First-principles data

BaIr2 in P4332, #212 was studied in LDA (remark: doubtful: it includes the strain energy of another functional's geometry), where its heat of formation equals -0.1 eV/atom.
OsAl(110) surface in Pm-3m, #221 (thickness t = 12.7 Å) was studied in LDA, where its surface formation energy equals 2.9 J/m².
Within r2SCAN+D3(BJ), HfSnS2Se2 in P3m1, #156 is found to have a cell parameter a of 3.722 Å and a lattice parameter c of 24.30 Å.
O substituting for S (3-fold site) in SnGe4S2Te3 in Cm (1 in 6) was studied in r²SCAN (remark: doubtful: the cells may differ in a second way, such as a distortion that only some of them made, so their differences needn't come from the stated change), where its theoretical largest energy gap near the Fermi level equals 0.893 eV and its theoretical energy gap between occupied and unoccupied states equals 0.893 eV.
Within PBEsol, AgSnCrSe3(010) surface in Cmcm, #63 (thickness t = 7.2 Å) is found to have a magnetic moment per atom of 0.5 μB/atom.
Within r²SCAN, NiSn3(10-10) surface in P63/m, #176 (thickness t = 12.2 Å) is found to have an electronic density of states near the Fermi level (within about 0.2 eV) of 0.415 states/eV per atom.
Within DSH, the Ba_Sr defect in SrCa3O4 in Pm-3m, #221 (1 of 8 replaced) is found to have a theoretical largest energy gap near the Fermi level of 6.420 eV and a theoretical energy gap between occupied and unoccupied states of 6.420 eV.
The (010) surface of Ag2ClBr in Fmm2 (11.8 Å film) was studied in HSEsol (remark: doubtful: it includes the strain energy of another functional's geometry), where its surface formation energy equals 0.1 J/m².
Within TM, Au3Zn in R-3m, #166 is found to have an electronic density of states near the Fermi level (within about 0.4 eV) of 0.275 states/eV per atom.
The (10-10) surface of PtNi3 in R-3m (4.5 Å film) was studied in BEEF-vdW, where its electronic density of states near the Fermi level (within about 0.2 eV) equals 1.805 states/eV per atom, its degree of spin polarisation around E_F equals -75.55 % and its max. atomic spin moment m_s equals 0.854 Bohr magnetons.
The Zn_Ta^{0} defect in Ta2FeIr2NiZn2 in P-4m2, #115 (32 atoms per supercell) was studied in PBEsol+DMFT, where its largest long-lived d-shell local moment in the paramagnetic state equals 0.903 Bohr magnetons and its maximum short-time (τ = 0) d-shell moment equals 1.919 Bohr magnetons.
The Gd_Y defect in M-yttrium niobate (1 of 4 replaced) was studied in OFR2, where its theoretical largest energy gap near the Fermi level equals 3.589 eV and its theoretical energy gap between occupied and unoccupied states equals 3.589 eV. When undoped YNbO4 (monoclinic fergusonite, C2/c) is measured, the band gap is 4.55 eV (powder, UV-vis diffuse reflectance).